{"compound": "Ba2ZnO3", "space_group": "Immm", "method": "BEEF-vdW", "lowest zone-center optical phonon frequency (negative if imaginary) [1/cm]": -82.59}
{"compound": "Cs2AgRhF6", "space_group": "Fm-3m", "system": "on the lattice of Cs2KRhF6", "method": "DFT-PBEsol", "remark": "doubtful", "mean high-frequency relative permittivity": 3.215, "n_avg (long-wavelength limit, mean over directions)": 1.793}
{"compound": "Cd2Sn2As2BiSb", "space_group": "C2", "method": "r²SCAN+SOC", "volume [Å3/atom]": 32.2}
{"compound": "Nb2PtPd", "space_group": "I4/mmm", "method": "N12", "calculated band gap Eg [eV]": 0.00}
{"compound": "BeCu2GeTe3Se", "space_group": "P1", "method": "PET-OMat-S (machine-learned potential)", "E_f [eV atom⁻¹]": -0.21}
{"compound": "Ta8AlGaGe2", "space_group": "P422", "method": "DFT (r2SCAN)", "density of states within about 0.4 eV of the Fermi energy [states/eV per atom]": 0.543, "maximum phonon frequency at Γ (simulation cell) [1/cm]": 423.1, "formation energy referenced to the I422 phases of Ta4AlGe and Ta4GaGe [meV atom⁻¹]": -0.276}
{"compound": "CaCdSn2O6", "space_group": "Imm2", "system": "on the lattice of CaMgSn2O6", "method": "r²SCAN+D3(BJ)", "lowest zone-center optical phonon frequency (negative if imaginary) [1/cm]": 55.77, "mean high-frequency relative permittivity": 4.083, "n_avg (long-wavelength limit, mean over directions)": 2.021}
{"compound": "A15 V3Al", "method": "DFT-PBEsol", "remark": "without LO-TO splitting", "highest phonon wavenumber at q = 0 (without LO–TO splitting) [1/cm]": 363}
{"compound": "NaGeCl3", "space_group": "R3c", "method": "vdW-DF2", "remark": "without LO-TO splitting", "highest phonon wavenumber at q = 0 (without LO–TO splitting) [1/cm]": 233}
{"compound": "Ta2MoVS8", "space_group": "Pmm2", "method": "PBEsol+DMFT", "largest persistent d-electron local moment in the paramagnet [μB]": 0.862, "maximum equal-time d-shell moment [μB]": 1.939, "m*/m_band": 1.546}
{"compound": "In2PSb", "space_group": "I-42d", "method": "PBE0+SOC", "volume [Å3/atom]": 29.9}
{"compound": "AuGeBi", "space_group": "P3m1", "method": "DFT (r2SCAN)", "cell length a [Å]": 4.059, "length of lattice vector c [Å]": 4.949, "mass density [g cm⁻³]": 11.26, "average nearest-neighbor distance ⟨dNN⟩ [Å]": 2.704, "mean nearest-neighbour (NN) distance of bismuth for a coordination number of 6 [Å]": 3.027}
{"compound": "SiO2", "space_group": "P6322", "method": "non-SCC DFTB (tight binding)", "remark": "without LO-TO splitting", "highest phonon wavenumber at q = 0 (without LO–TO splitting) [1/cm]": 1241, "measured": "SiO2 (rutile (stishovite), P42/mnm): highest zone-centre phonon 967 cm⁻¹ (Raman scattering)"}
{"compound": "TaPt2", "space_group": "Cmcm", "system": "uniaxial strain ε = +0.75% along [100]", "method": "DFT-PBEsol", "cell length a [Å]": 8.453, "b-axis length [Å]": 4.787, "length of lattice vector c [Å]": 4.715, "mass density [g cm⁻³]": 19.88, "average nearest-neighbor distance ⟨dNN⟩ [Å]": 2.706, "shortest Pt nearest-neighbour distance [Å]": 2.706, "measured": "TaPt2 (Cmcm): a = 8.403, b = 4.785, c = 4.744 Å (diffraction, on the paper's own axes)"}
{"compound": "LiNbRhTl", "space_group": "F-43m", "method": "DFT-PBEsol", "compression modulus [GPa]": 151}
{"compound": "Hf2TiSiO8", "space_group": "I-4m2", "system": "under an applied pressure of 6 GPa", "method": "DD-r²SCANH", "calculated min. direct gap [eV]": 6.654}